Computed values

According to DFT-PBEsol, TaWN2 (P-6m2) has an electronic density of states near the Fermi level (within about 0.2 eV) of 0.413 states/eV per atom and a mean Fermi velocity ⟨vF⟩ of 5.642 10⁵ m/s. At the DFT-PBEsol level, N_O in Ba₂ZrSnO₆ (Fm3̄m, No. 225) (1 out of 24) shows a computed width of the largest electronic gap close to EF of 2.922 eV and a computed energy of the lowest unoccupied state relative to the highest occupied state of 0.000 eV. In the lab, undoped BaZr0.5Sn0.5O3 (alloy, Pm-3m) shows a band gap of 4.2 eV (UV-vis diffuse reflectance at room temperature). At the DFT-PBEsol level, Ge_Sb in InAlNSb (R3m, No. 160) (1 out of 7) shows a substitution energy of -0.01 eV. According to DFT (LDA), O_F (1-fold site) in tin(IV) fluoride (I4/mmm, No. 139) (doped with 25% oxygen and biaxially strained by +0.8% in the (001) plane) (remark: doubtful: differences from other cells or methods may come from unequal k-meshes, smearings or other settings) has a largest on-site spin moment of 0.885 Bohr magnetons. At the DFT (LDA) level, an atomically thin sheet of 1T-SnSSe (3-layer-thick film) shows a computed VBM–CBM gap of 0.77 eV. When SnSSe (alloy, P-3m1) is measured, the band gap is 1.59 eV (nanostructure, diffuse reflectance). According to DFT (LDA), a (010) slab of aluminum niobate (Cmmm, No. 65) (6.5 Å thin film) has a surface energy σ of 0.56 J m⁻². According to DFT (LDA), Mo2Re (Fmmm) has an electronic density of states near the Fermi level (within about 0.2 eV) of 0.891 states/eV per atom and a mean Fermi velocity ⟨vF⟩ of 6.527 10⁵ m/s. According to HSE06@PBE, KAlGeO₄ (P6₃, No. 173) has a computed VBM–CBM gap of 5.47 eV. At the SevenNet-l3i5 (machine-learned potential) level, a (0001) slab of cerium(III) oxide (P3̄m1, No. 164) (17.8 Å thin film) shows a surface energy σ of 0.66 J m⁻². At the DFT-PBE level, an atomically thin sheet of SnGeSb₄Te₆Se₂ (remark: doubtful: it includes the strain energy of another functional's geometry) shows a formation energy from the elements of -0.15 eV atom⁻¹. According to DFT-r2SCAN, Bi_Te (next to 3 Cd and 1 Mg) in MgCdTe₂ (P3m1, No. 156) (1 out of 18) has an a of 4.594 Å, a lattice parameter c of 7.578 Å, an average of the 4 shortest interatomic distances from the doping site of 2.868 Å and a relative change in volume per atom of 0.369 %. At the DFT-PBE level, a (101̄0) slab of Ca₂PbF₆ (P3̄m1, No. 164) (3.5 Å thin film) shows an electron affinity of 3.52 eV. At the DFT (LDA) level, a (001) slab of AgAl₃ (C2/m, No. 12) (14.4 Å thin film) (remark: doubtful: the k-mesh, or the interpolation on it, may be too coarse) shows an electronic density of states near the Fermi level (within about 0.2 eV) of 0.343 states/eV per atom. According to r2SCAN+D3(BJ), a sheet of GaS (P-6m2) (2 layers) has a mean nearest-neighbour distance of 2.326 Å, a separation of the outermost nuclei along the surface normal of 12.35 Å and an average layer-to-layer distance of 7.767 Å. At the DFT (LDA) level, a (001) slab of ZnBi (Pbca, No. 61) (8.2 Å thin film) shows a mean nearest-neighbour distance of 2.578 Å, a height difference between the highest and lowest nuclei in the film of 6.160 Å and a minimum distance between any two atoms of 2.473 Å. At the DFT-r2SCAN level, a (112̄0) slab of TiSiC₂ (P3m1, No. 156) (4.9 Å thin film) (remark: doubtful: it includes the strain energy of another functional's geometry) shows a surface energy σ of 2.21 J m⁻². According to DFT-PBEsol, cobalt(II) fluoride (P4₂/mnm, No. 136) has an a of 4.608 Å and a lattice parameter c of 3.187 Å. In the lab, CoF2 (P42/mnm) shows a = 4.7, c = 3.19 Å (rutile). According to DFT-PBEsol, TiMo₃N₄ (P6₃/mmc, No. 194) has an atomic volume of 9.7 Å^3/atom. At the PET-MAD-S 1.6 (machine-learned potential) level, a (010) slab of WMoGeSi₃ (Amm2, No. 38) (4.6 Å thin film) shows a surface energy σ of 2.07 J m⁻². According to DFT-PBEsol, a (112̄0) slab of Cd₅S₃SeTe (R3m, No. 160) (8.5 Å thin film) has a computed VBM–CBM gap of 1.40 eV. At the AM05 level, nickel monoaluminide (R3̄m, No. 166) (remark: doubtful: it includes the strain energy of another functional's geometry) shows a formation energy from the elements of -0.42 eV atom⁻¹. As measured, NiAl (Pm-3m) has a formation enthalpy of -121 kJ/mol. According to SCAN, a sheet of 2H-TaS2 (P63/mmc) (5 layers) has a vacuum work function of 6.15 eV. When TaS2 (P63/mmc) is measured, the work function is 5.6 eV. According to DFT-PBE, a (112̄0) slab of CaCd₂As₂ (P3̄m1, No. 164) (4.5 Å thin film) has a surface energy σ of 0.54 J m⁻². According to PBEsol+D3, K3NaH4 (Pm-3m) has an atomic volume of 19.8 Å^3/atom.